formula	symmetry	method	result	experimental value
YAlO3	P3m1	MACE-MPA-0 (machine-learned potential)	elastic stiffness coefficient c44 26.04 GPa; Poisson's ratio (Hill) 0.277; longitudinal sound velocity vl (polycrystalline) 5.821 km s⁻¹; vt (polycrystal) 3.233 km s⁻¹; elastic Debye temperature θD 455.0 K	YAlO3 (Pnma): longitudinal speed of sound 8.13 km/s (at room temperature, from the elastic moduli and density); YAlO3 (perovskite structure, Pnma): transverse speed of sound 4.57 km/s (polycrystal)
WPd₂In	#123	PET-MAD-S 1.6 (machine-learned potential)	elastic stiffness coefficient c44 79.67 GPa; Poisson's ratio (Hill) 0.328; longitudinal sound velocity vl (polycrystalline) 4.389 km s⁻¹; vt (polycrystal) 2.221 km s⁻¹; elastic Debye temperature θD 293.3 K	-
HfTiZn	#129	MACE-MPA-0 (machine-learned potential)	elastic stiffness coefficient c44 83.79 GPa; Poisson's ratio (Hill) 0.304; longitudinal sound velocity vl (polycrystalline) 4.359 km s⁻¹; vt (polycrystal) 2.315 km s⁻¹; elastic Debye temperature θD 293.5 K	-
MgSn₂Se₂Te	#156	PET-OMAD-S (machine-learned potential)	elastic stiffness coefficient c44 33.97 GPa; Poisson's ratio (Hill) 0.282; longitudinal sound velocity vl (polycrystalline) 3.765 km s⁻¹; vt (polycrystal) 2.073 km s⁻¹; elastic Debye temperature θD 231.8 K	-
SrWF₆	#149	BEEF-vdW	elastic stiffness coefficient c44 25.18 GPa; Poisson's ratio (Hill) 0.334; longitudinal sound velocity vl (polycrystalline) 3.092 km s⁻¹; vt (polycrystal) 1.546 km s⁻¹; elastic Debye temperature θD 197.6 K	-
Ta₂Hf₂MoP₅	#187	PET-OMat-S (machine-learned potential)	elastic stiffness coefficient c44 145.3 GPa; Poisson's ratio (Hill) 0.252; longitudinal sound velocity vl (polycrystalline) 5.566 km s⁻¹; vt (polycrystal) 3.203 km s⁻¹; elastic Debye temperature θD 416.5 K	-
NaLaTi₂O₆	#146	SevenNet-l3i5 (machine-learned potential)	elastic stiffness coefficient c44 26.43 GPa; Poisson's ratio (Hill) 0.346; longitudinal sound velocity vl (polycrystalline) 6.044 km s⁻¹; vt (polycrystal) 2.934 km s⁻¹; elastic Debye temperature θD 429.9 K	-
InAlS₂	#140	PET-OMAD-S (machine-learned potential)	elastic stiffness coefficient c44 22.69 GPa; Poisson's ratio (Hill) 0.216; longitudinal sound velocity vl (polycrystalline) 4.266 km s⁻¹; vt (polycrystal) 2.569 km s⁻¹; elastic Debye temperature θD 301.5 K	-
ZnPbAs₂	#160	PET-OMat-S (machine-learned potential)	elastic stiffness coefficient c44 16.45 GPa; Poisson's ratio (Hill) 0.297; longitudinal sound velocity vl (polycrystalline) 3.408 km s⁻¹; vt (polycrystal) 1.830 km s⁻¹; elastic Debye temperature θD 201.3 K	-
MnRh₂Al₃	#123	MACE-MPA-0 (machine-learned potential)	elastic stiffness coefficient c44 117.1 GPa; Poisson's ratio (Hill) 0.232; longitudinal sound velocity vl (polycrystalline) 6.006 km s⁻¹; vt (polycrystal) 3.546 km s⁻¹; elastic Debye temperature θD 493.8 K	-
Ta₄NbN₅	#187	SevenNet-l3i5 (machine-learned potential)	elastic stiffness coefficient c44 187.4 GPa; Poisson's ratio (Hill) 0.254; longitudinal sound velocity vl (polycrystalline) 6.640 km s⁻¹; vt (polycrystal) 3.813 km s⁻¹; elastic Debye temperature θD 567.4 K	-
BaSc2ZnSe5	I4/mcm	PET-MAD-S 1.6 (machine-learned potential)	elastic stiffness coefficient c44 31.61 GPa; Poisson's ratio (Hill) 0.288; longitudinal sound velocity vl (polycrystalline) 4.399 km s⁻¹; vt (polycrystal) 2.399 km s⁻¹; elastic Debye temperature θD 279.4 K	-
Y4NiCu3	P4/mmm	PET-OMat-S (machine-learned potential)	elastic stiffness coefficient c44 32.98 GPa; Poisson's ratio (Hill) 0.313; longitudinal sound velocity vl (polycrystalline) 4.305 km s⁻¹; vt (polycrystal) 2.246 km s⁻¹; elastic Debye temperature θD 273.4 K	-
Ca₂MgH₆	#164	PET-OMAD-S (machine-learned potential)	elastic stiffness coefficient c44 48.04 GPa; Poisson's ratio (Hill) 0.199; longitudinal sound velocity vl (polycrystalline) 7.112 km s⁻¹; vt (polycrystal) 4.360 km s⁻¹; elastic Debye temperature θD 663.9 K	-
NbWTi₂C₄	#160	PET-OMAD-S (machine-learned potential)	elastic stiffness coefficient c44 185.6 GPa; Poisson's ratio (Hill) 0.261; longitudinal sound velocity vl (polycrystalline) 7.533 km s⁻¹; vt (polycrystal) 4.286 km s⁻¹; elastic Debye temperature θD 653.0 K	-
HgZn₄Se₃Te₂	#160	Stillinger-Weber (force field)	elastic stiffness coefficient c44 20.57 GPa; Poisson's ratio (Hill) 0.333; longitudinal sound velocity vl (polycrystalline) 4.063 km s⁻¹; vt (polycrystal) 2.032 km s⁻¹; elastic Debye temperature θD 229.8 K	-
YZn2	P-62m	SevenNet-0 (machine-learned potential)	elastic stiffness coefficient c44 24.00 GPa; Poisson's ratio (Hill) 0.394; longitudinal sound velocity vl (polycrystalline) 3.783 km s⁻¹; vt (polycrystal) 1.583 km s⁻¹; elastic Debye temperature θD 195.3 K	-
TiW2Pt2Al3	P4mm	MACE-MPA-0 (machine-learned potential)	elastic stiffness coefficient c44 70.62 GPa; Poisson's ratio (Hill) 0.415	-
MgZnGe	#216	GAM	elastic stiffness coefficient c44 23.24 GPa; polarization-averaged intraband plasma energy 5.155 eV; direction-averaged resistivity scaling figure of merit (ρ0λ) 17.32 10⁻¹⁶ Ω m²; Poisson's ratio (Hill) 0.310; longitudinal sound velocity vl (polycrystalline) 3.868 km s⁻¹; vt (polycrystal) 2.029 km s⁻¹	-
BaCaS₂O₈	#148	MACE-MPA-0 (machine-learned potential)	elastic stiffness coefficient c44 30.82 GPa; Poisson's ratio (Hill) 0.270; longitudinal sound velocity vl (polycrystalline) 4.619 km s⁻¹; vt (polycrystal) 2.594 km s⁻¹; elastic Debye temperature θD 351.5 K	-
AlVGe	#129	SevenNet-l3i5 (machine-learned potential)	elastic stiffness coefficient c44 31.59 GPa; Poisson's ratio (Hill) 0.380; longitudinal sound velocity vl (polycrystalline) 5.975 km s⁻¹; vt (polycrystal) 2.629 km s⁻¹; elastic Debye temperature θD 354.2 K	-
Ti₂Os	#164	SevenNet-l3i5 (machine-learned potential)	elastic stiffness coefficient c44 46.23 GPa; Poisson's ratio (Hill) 0.390; longitudinal sound velocity vl (polycrystalline) 4.974 km s⁻¹; vt (polycrystal) 2.114 km s⁻¹; elastic Debye temperature θD 285.7 K	-
Cd₃Zn₂Te₅	#119	PET-OMat-S (machine-learned potential)	elastic stiffness coefficient c44 22.16 GPa; Poisson's ratio (Hill) 0.313; longitudinal sound velocity vl (polycrystalline) 3.261 km s⁻¹; vt (polycrystal) 1.703 km s⁻¹; elastic Debye temperature θD 175.9 K	-
Mg₂SCl₂	#164	PET-OMAD-S+D3(BJ) (machine-learned potential)	elastic stiffness coefficient c44 11.77 GPa; Poisson's ratio (Hill) 0.257	-
TmAgSe2	P-421m	MACE-MPA-0 (machine-learned potential)	elastic stiffness coefficient c44 25.88 GPa; Poisson's ratio (Hill) 0.268; longitudinal sound velocity vl (polycrystalline) 3.361 km s⁻¹; vt (polycrystal) 1.893 km s⁻¹; elastic Debye temperature θD 217.2 K	-
Cs₂KRhCl₆	#225	DFT-PBEsol	elastic stiffness coefficient c44 6.10 GPa; Poisson's ratio (Hill) 0.294; longitudinal sound velocity vl (polycrystalline) 3.163 km s⁻¹; vt (polycrystal) 1.707 km s⁻¹; elastic Debye temperature θD 184.5 K	-
TiPdGe	#216	hybrid DFT (HSE06)	elastic stiffness coefficient c44 82.77 GPa; Poisson's ratio (Hill) 0.334; longitudinal sound velocity vl (polycrystalline) 5.573 km s⁻¹; vt (polycrystal) 2.782 km s⁻¹; elastic Debye temperature θD 360.4 K	-
FeCoNi₂	#123	MEAM (force field)	elastic stiffness coefficient c44 112.6 GPa; Poisson's ratio (Hill) 0.300; longitudinal sound velocity vl (polycrystalline) 6.127 km s⁻¹; vt (polycrystal) 3.274 km s⁻¹; elastic Debye temperature θD 485.7 K	-
AgLiCdSiS4	I-4	MACE-MPA-0 (machine-learned potential)	elastic stiffness coefficient c44 21.50 GPa; Poisson's ratio (Hill) 0.328; longitudinal sound velocity vl (polycrystalline) 4.331 km s⁻¹; vt (polycrystal) 2.192 km s⁻¹; elastic Debye temperature θD 261.1 K	-
Ta2W4Ti	R-3m	EAM (force field)	elastic stiffness coefficient c44 92.77 GPa; Poisson's ratio (Hill) 0.301; longitudinal sound velocity vl (polycrystalline) 4.703 km s⁻¹; vt (polycrystal) 2.511 km s⁻¹; elastic Debye temperature θD 326.9 K	-
Cd₆MgSe₃Te₄	#160	SevenNet-l3i5+D3(BJ) (machine-learned potential)	elastic stiffness coefficient c44 10.00 GPa; Poisson's ratio (Hill) 0.373; longitudinal sound velocity vl (polycrystalline) 3.235 km s⁻¹; vt (polycrystal) 1.457 km s⁻¹; elastic Debye temperature θD 154.5 K	-
BaCaAuP	#216	DFT-PBEsol	elastic stiffness coefficient c44 10.66 GPa; Poisson's ratio (Hill) 0.338; longitudinal sound velocity vl (polycrystalline) 3.379 km s⁻¹; vt (polycrystal) 1.671 km s⁻¹; elastic Debye temperature θD 189.0 K	-